Sb2Te3 [R-3m], +2% biaxial strain in the (0001) plane
functional: SevenNet-0+D3(BJ) (machine-learned potential)
remark: without LO-TO splitting
ω_max(Γ): 163 cm-1
experiment: unstrained Sb2Te3 (rhombohedral, R-3m): highest zone-centre phonon = 165 cm⁻¹ (Raman spectroscopy)

Mg4GeSiO8 [P3m1]
functional: SevenNet-l3i5 (machine-learned potential)
remark: without LO-TO splitting
ω_max(Γ): 911 cm-1

zinc-blende CdS [F-43m], uniaxial strain ∥ [111]: +1.5%, transverse dimensions constant
functional: PBE
remark: without LO-TO splitting
ω_max(Γ): 212 cm-1
experiment: CdS (F-43m): highest zone-centre phonon = 246 cm⁻¹ (film, 4.1 nm, 100 K, in situ resonant Raman)

Al4PAs3 [Pmm2], (001) plane strained biaxially by +3%, remaining dimensions unchanged
functional: PBEsol
remark: without LO-TO splitting
ω_max(Γ): 382 cm-1

CoZn [P-6m2], biaxial ε_∥ = +1.5%, (0001) plane
functional: PBEsol
remark: without LO-TO splitting
ω_max(Γ): 287 cm-1

B2PN, 2D form, under an in-plane biaxial strain of -1.5%
functional: AM05
remark: without LO-TO splitting
ω_max(Γ): 1346 cm-1

trigonal Te [P3121], at 1.5 GPa
functional: r2SCAN+rVV10
remark: without LO-TO splitting
ω_max(Γ): 135 cm-1
experiment: Te (P3121) at ambient pressure: highest zone-centre phonon = 141.2 cm⁻¹ (powder, Raman)

RbTlO [P4/nmm]
functional: SevenNet-l3i5+D3(BJ) (machine-learned potential)
remark: without LO-TO splitting
ω_max(Γ): 502 cm-1

P [Cmce], at 2 GPa
functional: PBE+D3(BJ)
remark: without LO-TO splitting
ω_max(Γ): 454 cm-1
experiment: P (orthorhombic A17 black phosphorus, Cmce) at ambient pressure: highest zone-centre phonon = 467 cm⁻¹ (Raman)

WSTe [P-6m2], +1.2% biaxial strain in the (0001) plane
functional: PBE+D3(BJ)
remark: without LO-TO splitting
ω_max(Γ): 396 cm-1

ZrMoSi2 [R-3m]
functional: PET-MAD-S 1.6 (machine-learned potential)
remark: without LO-TO splitting
ω_max(Γ): 365 cm-1

CdZnO2 [R3m], at 2 GPa
functional: PET-OMat-S (machine-learned potential)
remark: without LO-TO splitting
ω_max(Γ): 529 cm-1

AgCuO [Cmme], uniaxial strain ∥ [001]: +3.6%, transverse dimensions constant
functional: PBE
remark: without LO-TO splitting
ω_max(Γ): 630 cm-1

Ga2AlAs3 [Imm2], biaxial ε_∥ = -2%, (001) plane
functional: PBEsol
remark: without LO-TO splitting
ω_max(Γ): 369 cm-1

SnGeO2 [P4/nmm], biaxial ε_∥ = +1.5%, (001) plane
functional: rev-vdW-DF2
remark: without LO-TO splitting
ω_max(Γ): 508 cm-1

wurtzite AlN [P63mc], +1.2% biaxial strain in the (0001) plane
functional: PBEsol
remark: without LO-TO splitting
ω_max(Γ): 703 cm-1
experiment: AlN (F-43m): highest zone-centre phonon = 646 cm⁻¹ (film, infrared spectroscopic ellipsometry)